Calculated properties

According to HSE06, ordered Ga₀.₇₅Al₀.₂₅N (space group R3m) (-0.8% [112̄0] uniaxial strain) has a lowest zone-centre optic mode frequency (negative when imaginary) of 107.4 1/cm.
At the r²SCAN level, Ca1 Ge1 Pd2 Si1 (space group I4mm) shows an intrinsic resistivity at 300 K of 20.7 micro-ohm cm.
According to DD-PBE0, Cu2SiS3 (space group Imm2) (-1.5% biaxial strain in the (010) plane) has a calculated VBM–CBM gap of 1.22 eV. When unstrained Cu2SiS3 (Cc) is measured, the band gap is 2.56 eV (powder).
At the GFN1-xTB (tight binding) level, Sn2GeSi2 (space group R-3m) (remark: without LO-TO splitting) shows a highest Γ-point phonon frequency of 390 1/cm.